Calculations on YCu2O4 (space group C2/c) with a study of an altermagnet's splitting in HSE06 (with r²SCAN's k-mesh correction) (remark: from a coarse k-mesh) yield a mean altermagnetic splitting in HSE06 of 0.036 eV.
Calculations on Cs$_3$Sb$_2$Br$_9$ (space group P-3m1) with HSEsol yield a calculated band gap of 2.36 eV. In the lab, it shows an optical gap of 2.5 eV (layered vacancy-ordered perovskite, powder, UV-vis reflectance).
With r²SCAN+rVV10, we obtain for Cu2Hg2SnO5 (space group C2/c) a largest atomic moment of 0.62 μB, a magnetisation of 0.00 T and a lead of parallel spins over the best other order of -69 meV per magnetic atom.
With HSE06, we obtain for Cs$_2$TlMnCl$_6$ (space group Fm-3m) a calculated band gap of 0.00 eV.